Computed values

Experiment gives ZrTiO4 (alloy, Pbcn) a formation enthalpy of -2024 kJ/mol (298 K, oxide-melt solution calorimetry). With SCAN, we obtain for tetragonal ordered Zr0.5Ti0.5O2 in I-4m2, tetragonal a formation energy from the elements of -3.57 eV/atom.

Calculations on a free-standing 2D crystal of ordered Mo0.5W0.5Te2 (+1.5% biaxial strain in its plane) with r²SCAN yield an E_vac − E_CBM of 3.80 eV.

With PBE0@PBE, we obtain for trigonal Al5As3GaP3 in P3m1, trigonal a calculated minimum direct band gap of 3.027 eV.

Calculations on hexagonal AlRh in P-6m2, hexagonal with revPBE (remark: without LO-TO splitting) yield a highest phonon wavenumber at q = 0 (without LO–TO splitting) of 348 cm-1.

With PBE, we obtain for tetragonal GaMn3Zn2 in P4/mmm, tetragonal a total magnetic moment per atom of 1.40 μ_B/atom.

Measurements on LaS (Fm-3m) find a Debye temperature of 276 K (calorimetric, low-temperature specific heat). With LDA, we obtain for rocksalt LaS in Fm-3m, cubic a stiffness matrix element C44 of 19.58 GPa, a Hill-averaged Poisson ratio of 0.314, a speed of sound (longitudinal, polycrystalline) of 5.091 km/s, a transverse wave speed cT in a polycrystalline solid of 2.653 km/s and a θD from elastic constants of 305.4 K.

Calculations on a free-standing 2D crystal of ordered Mo0.25W0.75Se2 (+3% biaxial strain in its plane) with HSE06@PBE yield an ionization potential of 5.43 eV.

Calculations on rhombohedral CoNi2RuSi8 in R3m, rhombohedral with SevenNet-0 (machine-learned potential) yield a V/N of 13.7 Å^3/atom.

With PET-OMAD-S (machine-learned potential), we obtain for tetragonal CGePb2 in P-4m2, tetragonal a formation energy from the elements of 1.02 eV/atom.

Experiment gives CSi (phase not stated) a Young's modulus of 450 GPa (approximate). Experiment gives CSi (α (mainly 6H), P63mc) a shear modulus of 183 GPa (ceramic, pressureless sintered with B, residual graphite, density 3.163 g/cm3, ultrasonic wave speeds). Calculations on 2H-CSi with LDA yield a Hill shear modulus of 198.3 GPa, an aggregate Young's modulus Y (VRH) of 461.9 GPa, a stiffness matrix element C11 of 531.1 GPa, a stiffness matrix element C12 of 108.7 GPa and a stiffness matrix element C13 of 52.09 GPa.

Calculations on tetragonal La2NiS6Si in P4/mmm, tetragonal (at 10 GPa) with PBEsol yield an electronic DOS in a window of about ±0.2 eV centered on the Fermi energy of 0.291 states/eV per atom.

With PBEsol, we obtain for trigonal AlGaIn2O4 in P312, trigonal a volumetric mass density of 6.628 g/cm³, an average distance from each atom to its closest neighbor of 2.024 Å, a lattice parameter a of 5.108 Å and a unit-cell edge length c of 12.98 Å.